Computed values

1. AgGaSeTe (I2_12_12_1): r²SCAN D_calc 5.758 g/cm^3, mean nearest-neighbour distance 2.550 angstrom, a 6.099 angstrom, lattice parameter b 6.309 angstrom, c-axis lattice parameter 11.52 angstrom, mean bond length between the Ga site and its 4 nearest neighbours 2.531 angstrom
2. In2C3N6 (R32): r²SCAN+SOC formation energy from the elements 0.0 eV/atom
3. PtSnSeS2 (C2/m), -2.25% equibiaxial strain in (010): rVV10 strain energy E_s 4.249 meV per atom, average in-plane normal stress (+ tensile, − compressive) -1.269 GPa
4. Hf2TiTe6 (C2/m): HSE theoretical band gap 0.0 eV
5. K4ZnSb2 (R-3m): r²SCAN+D4 (remark: without LO-TO splitting) highest phonon wavenumber at q = 0 (without LO–TO splitting) 287 cm⁻¹
6. BaAgAl2Si (Imm2), on the lattice of BaMgAl2Si: SCAN+rVV10 DOS near E_F (about ±0.2 eV) 0.297 states/eV per atom
7. Ba2Pt2SnSbGe4 (Amm2): GGA-PBEsol DOS near E_F (about ±0.2 eV) 0.348 states/eV per atom
8. Na4SrP2 (R-3m): r²SCAN electron band mass 0.16 m_e
9. Sr4Sb2O (I4mm): HSE volume 31 Å³/atom
10. Ta2O5 (C2/m), -1% equibiaxial strain in (100): GGA-PBEsol ε(0) 18 [experiment: unstrained Ta2O5 (β): static permittivity 24 (292 K, at 1 kHz)]
11. Nb2Ti2GeSi (P4mm): MACE-MPA-0 (machine-learned potential) Hill-averaged shear modulus G_H 65.42 GPa, Young's modulus E in the Hill approximation 171.7 GPa, C11 193.3 GPa, C12 162.6 GPa, C13 96.25 GPa, C33 278.4 GPa
12. CdZn6O7 (R3m): MACE-MPA-0 (machine-learned potential) volume 13 Å³/atom
13. BaSn2N2 (R-3m): DFT-LDA (remark: without LO-TO splitting) highest phonon wavenumber at q = 0 (without LO–TO splitting) 429 cm⁻¹
14. orthorhombic LaGaO3, shear strain of +4.5% between the [001] and [010] directions: AM05 theoretical direct gap E_g,dir 3.685 eV [experiment: unstrained LaGaO3 (Pnma): band gap 4.4 eV]
15. Sc2VMoGa2 (P-4m2): PET-OMat-S (machine-learned potential) volume 18 Å³/atom
16. wurtzite ZnS (P63mc), -0.8% uniaxial strain along [11-20]: HSE theoretical band gap 3.3 eV [experiment: unstrained ZnS (2H, P63mc): band gap 3.91 eV (2 K, gap at Gamma)]
17. MgHg3S2Te2 (R3m), +1% biaxial strain in the (0001) plane: GGA-PBEsol volume 30 Å³/atom
18. Ga3BAs4 (R3m): GGA-PBEsol volume 20 Å³/atom
19. BaMg2Au2 (I4/mmm): r²SCAN a 4.468 angstrom, c-axis lattice parameter 12.66 angstrom, D_calc 7.619 g/cm^3, mean nearest-neighbour distance 2.919 angstrom
20. CaF2-type PtAl2, -3.6% [001] uniaxial strain, lateral dimensions fixed: HSE12s (remark: without LO-TO splitting) highest phonon wavenumber at q = 0 (without LO–TO splitting) 341 cm⁻¹
21. VRuBi (F-43m): r²SCAN+SOC electron band mass 0.57 m_e
22. Hf2TiRuN4 (P2/m): r²SCAN+SOC formation energy from the elements -1.3 eV/atom
23. Al5PAs2Sb2 (Imm2): PET-OMat-S (machine-learned potential) volume 25 Å³/atom
24. NiAsS (Pmn2_1): GGA-PBEsol Debye characteristic temperature from elastic data 413.2 K
25. Mg3ZnO4 (P-6m2), +0.75% equibiaxial strain in (0001): r²SCAN strain perpendicular to the (0001) plane -0.543 %
26. HfTiAu2 (P4mm), -2.25% biaxial strain in the (001) plane: DFT-LDA volume 17 Å³/atom
27. Ba2CuN2 (I4/mmm), same cell size and shape as Ca2CuN2: OFR2 DOS near E_F (about ±0.2 eV) 0.332 states/eV per atom
28. Li2Zn2PSb (R3m): GGA-PBEsol volume 18 Å³/atom
29. La2Ir2Ni (Immm): r²SCAN+rVV10 DOS near E_F (about ±0.2 eV) 0.455 states/eV per atom
30. Mn4STe3 (R3m): GAM (remark: not the ground state) magnetization M 2.5 μ_B/atom
31. Sc3Al2AgSe8 (R3m): HSE theoretical direct gap E_g,dir 1.144 eV
32. CaCu4P2 (R-3m): MACE-MPA-0 (machine-learned potential) bulk elastic modulus 98 GPa